Computed values

cubic magnesium scandium oxide (MgSc$_2$O$_4$) in Fd-3m, No. 227
functional: DFT-r2SCAN
mean lattice thermal conductivity at 300 K: 24.67 W/(m K)
mean lattice thermal conductivity at 300 K with a single isotope of each element: 24.87 W/(m K)

zinc-blende SiGe
functional: DFT-r2SCAN
mean lattice thermal conductivity at 300 K: 134.0 W/(m K)
mean lattice thermal conductivity at 300 K with a single isotope of each element: 201.0 W/(m K)

tetragonal SnGeSi$_4$ in I-4m2, No. 119, +3.6% [110]/[001] shear strain
functional: DFT-PBEsol
remark: doubtful: two programs disagree under PBEsol
mean lattice thermal conductivity at 300 K: 31.59 W/(m K)
lattice thermal conductivity along the c axis at 300 K: 22.32 W/(m K)
mean lattice thermal conductivity at 300 K with a single isotope of each element: 35.20 W/(m K)

trigonal magnesium zinc oxide (Mg$_2$ZnO$_3$) in P-3m1, No. 164
functional: PET-OMat-S+D3(BJ) (machine-learned potential)
mean lattice thermal conductivity at 300 K: 11.37 W/(m K)
lattice thermal conductivity across the c axis at 300 K: 12.66 W/(m K)
lattice thermal conductivity along the c axis at 300 K: 8.794 W/(m K)
mean lattice thermal conductivity at 300 K with a single isotope of each element: 11.76 W/(m K)

rhombohedral SnSi$_4$C$_5$ in R3m, No. 160
functional: DFT-PBEsol
remark: doubtful
mean lattice thermal conductivity at 300 K: 129.3 W/(m K)
lattice thermal conductivity along the c axis at 300 K: 47.30 W/(m K)
mean lattice thermal conductivity at 300 K with a single isotope of each element: 159.2 W/(m K)

rhombohedral LiGeNO in R3m, No. 160
functional: DFT-r2SCAN
mean lattice thermal conductivity at 300 K: 72.45 W/(m K)
lattice thermal conductivity across the c axis at 300 K: 98.46 W/(m K)
lattice thermal conductivity along the c axis at 300 K: 20.44 W/(m K)
mean lattice thermal conductivity at 300 K with a single isotope of each element: 81.83 W/(m K)

4H-SnS$_2$ in P6$_3$mc, No. 186
functional: PET-OMAD-S+D3(BJ) (machine-learned potential)
mean lattice thermal conductivity at 300 K: 10.03 W/(m K)
lattice thermal conductivity across the c axis at 300 K: 13.95 W/(m K)
lattice thermal conductivity along the c axis at 300 K: 2.198 W/(m K)
mean lattice thermal conductivity at 300 K with a single isotope of each element: 10.31 W/(m K)
observed: SnS2 (P-3m1): thermal conductivity = 3.45 W/(m K) (nanostructure, 16 nm, in the basal plane, 295 K, microfabricated thermoelectric measurement platform)

zircon (ZrSiO$_4$), +1% equibiaxial strain in (110)
functional: PET-OMat-S+D3(BJ) (machine-learned potential)
mean lattice thermal conductivity at 300 K: 17.88 W/(m K)
lattice thermal conductivity across the c axis at 300 K: 16.61 W/(m K)
lattice thermal conductivity along the c axis at 300 K: 20.42 W/(m K)
mean lattice thermal conductivity at 300 K with a single isotope of each element: 18.21 W/(m K)
observed: unstrained ZrSiO4 (zircon, I41/amd): thermal conductivity = 5.02 W/(m K) (ceramic, 298 K), thermal conductivity = 0.0401 W/(cm K), or 4.01 W/(m K) (single crystal, in the basal plane, 318.7 K, natural crystal with some impurity), thermal conductivity = 4.05 W/(m K) (single crystal, along c, 311 K, natural mineral, high vacuum apparatus)

BeZn3S4 in P-43m
functional: PET-OMat-S+D3(BJ) (machine-learned potential)
mean lattice thermal conductivity at 300 K: 18.97 W/(m K)
mean lattice thermal conductivity at 300 K with a single isotope of each element: 20.59 W/(m K)

trigonal Ga$_6$PAs$_3$Sb$_2$ in P3m1, No. 156
functional: PET-OMat-S (machine-learned potential)
mean lattice thermal conductivity at 300 K: 12.50 W/(m K)
lattice thermal conductivity across the c axis at 300 K: 14.22 W/(m K)
lattice thermal conductivity along the c axis at 300 K: 9.072 W/(m K)
mean lattice thermal conductivity at 300 K with a single isotope of each element: 12.72 W/(m K)

zinc-blende MgSe in F-43m, No. 216
functional: DFT-PBEsol
mean lattice thermal conductivity at 300 K: 18.41 W/(m K)
mean lattice thermal conductivity at 300 K with a single isotope of each element: 19.69 W/(m K)

orthorhombic cadmium tin oxide (Cd$_2$SnO$_4$) in Pbam, No. 55, uniaxially strained by +2.25% along [001]
functional: PET-MAD-S 1.6+D3(BJ) (machine-learned potential)
mean lattice thermal conductivity at 300 K: 6.565 W/(m K)
mean lattice thermal conductivity at 300 K with a single isotope of each element: 6.637 W/(m K)

tetragonal hafnium zirconium oxide (HfZrO$_4$) in I4$_1$/a, No. 88
functional: DFT-r2SCAN
mean lattice thermal conductivity at 300 K: 3.353 W/(m K)
lattice thermal conductivity across the c axis at 300 K: 3.610 W/(m K)
lattice thermal conductivity along the c axis at 300 K: 2.839 W/(m K)
mean lattice thermal conductivity at 300 K with a single isotope of each element: 3.357 W/(m K)

calcite CaCO$_3$, +0.75% equibiaxial strain in (10-10)
functional: PET-MAD-S 1.6 (machine-learned potential)
mean lattice thermal conductivity at 300 K: 3.435 W/(m K)
lattice thermal conductivity across the c axis at 300 K: 3.352 W/(m K)
lattice thermal conductivity along the c axis at 300 K: 3.602 W/(m K)
mean lattice thermal conductivity at 300 K with a single isotope of each element: 3.455 W/(m K)
observed: unstrained CaCO3 (R-3c): thermal conductivity = 0.046 W/(cm K), or 4.6 W/(m K) (single crystal, in the basal plane, at 273 or 293 K); unstrained CaCO3 (calcite, R-3c): thermal conductivity = 4.64 W/(m K), thermal conductivity = 5.4 W/(m K) (single crystal, along c, 273 K)

LiMgAlO3 in Imm2
functional: DFT-r2SCAN
mean lattice thermal conductivity at 300 K: 24.32 W/(m K)
mean lattice thermal conductivity at 300 K with a single isotope of each element: 24.85 W/(m K)

KNa2Sb in Fm-3m, +0.8% biaxial strain in the (001) plane
functional: PET-MAD-S 1.6 (machine-learned potential)
mean lattice thermal conductivity at 300 K: 1.357 W/(m K)
lattice thermal conductivity across the c axis at 300 K: 1.349 W/(m K)
lattice thermal conductivity along the c axis at 300 K: 1.372 W/(m K)
mean lattice thermal conductivity at 300 K with a single isotope of each element: 1.359 W/(m K)

trigonal magnesium cadmium oxide (Mg$_5$CdO$_6$) in P-3m1, No. 164
functional: PET-OMAD-S (machine-learned potential)
mean lattice thermal conductivity at 300 K: 11.73 W/(m K)
lattice thermal conductivity across the c axis at 300 K: 14.29 W/(m K)
lattice thermal conductivity along the c axis at 300 K: 6.590 W/(m K)
mean lattice thermal conductivity at 300 K with a single isotope of each element: 12.34 W/(m K)

tetragonal calcium fluoride (CaF$_2$) in P4$_2$/mnm, No. 136
functional: PET-OMat-S (machine-learned potential)
mean lattice thermal conductivity at 300 K: 10.16 W/(m K)
lattice thermal conductivity across the c axis at 300 K: 8.431 W/(m K)
lattice thermal conductivity along the c axis at 300 K: 13.63 W/(m K)
mean lattice thermal conductivity at 300 K with a single isotope of each element: 10.21 W/(m K)
observed: CaF2 (Fm-3m): thermal conductivity = 9.71 W/(m K) (298 K); CaF2 (cubic, Fm-3m): thermal conductivity = 10 W/(m K); CaF2 (phase not stated): thermal conductivity = 10 W/(m K) (undoped)

rhombohedral magnesium cadmium oxide (MgCdO$_2$) in R3m, No. 160, +1.2% equibiaxial strain in (0001)
functional: PET-OMat-S (machine-learned potential)
mean lattice thermal conductivity at 300 K: 22.74 W/(m K)
lattice thermal conductivity across the c axis at 300 K: 26.02 W/(m K)
lattice thermal conductivity along the c axis at 300 K: 16.18 W/(m K)
mean lattice thermal conductivity at 300 K with a single isotope of each element: 24.44 W/(m K)

zinc-blende GaAs in F-43m, No. 216
functional: PET-MAD-S 1.6+D3(BJ) (machine-learned potential)
mean lattice thermal conductivity at 300 K: 39.70 W/(m K)
mean lattice thermal conductivity at 300 K with a single isotope of each element: 40.60 W/(m K)
observed: thermal conductivity = 0.45 W/(cm K) (zincblende, 300 K)

hexagonal zinc cadmium sulfide (ZnCd$_3$S$_4$) in P6$_3$mc, No. 186
functional: DFT-PBEsol
mean lattice thermal conductivity at 300 K: 9.875 W/(m K)
lattice thermal conductivity across the c axis at 300 K: 9.394 W/(m K)
lattice thermal conductivity along the c axis at 300 K: 10.84 W/(m K)
mean lattice thermal conductivity at 300 K with a single isotope of each element: 10.32 W/(m K)

h-BN in P6$_3$/mmc, No. 194, uniaxially strained by +1% along [11-20]
functional: rev-vdW-DF2
remark: doubtful: two programs disagree under rev-vdW-DF2
mean lattice thermal conductivity at 300 K: 271.3 W/(m K)
lattice thermal conductivity along the c axis at 300 K: 7.025 W/(m K)
mean lattice thermal conductivity at 300 K with a single isotope of each element: 321.9 W/(m K)
observed: unstrained BN (hexagonal (α-BN), P63/mmc): thermal conductivity = 2.9 W/(m K) (along c); unstrained BN (hexagonal, P63/mmc): thermal conductivity = 0.19 W/(cm K) (ceramic, 323 K, hot-pressed, parallel to pressing direction)

Sn3SiO8 in R-3
functional: DFT-r2SCAN
remark: doubtful: two programs disagree under PBEsol
mean lattice thermal conductivity at 300 K: 8.209 W/(m K)
lattice thermal conductivity across the c axis at 300 K: 7.956 W/(m K)
lattice thermal conductivity along the c axis at 300 K: 8.715 W/(m K)
mean lattice thermal conductivity at 300 K with a single isotope of each element: 8.374 W/(m K)

wurtzite GaN in P63mc
functional: PET-OMat-S (machine-learned potential)
mean lattice thermal conductivity at 300 K: 185.5 W/(m K)
lattice thermal conductivity across the c axis at 300 K: 189.1 W/(m K)
lattice thermal conductivity along the c axis at 300 K: 178.3 W/(m K)
mean lattice thermal conductivity at 300 K with a single isotope of each element: 246.2 W/(m K)
observed: thermal conductivity = 2.3 W/(cm K), or 230 W/(m K) (wurtzite), thermal conductivity = 2 W/(cm K) (single crystal, 1e+18 carriers per cm³, in the basal plane, 298 K, n-type, laser flash), thermal conductivity = 225 W/(m K) (wurtzite, along c, low defect density, natural isotopes)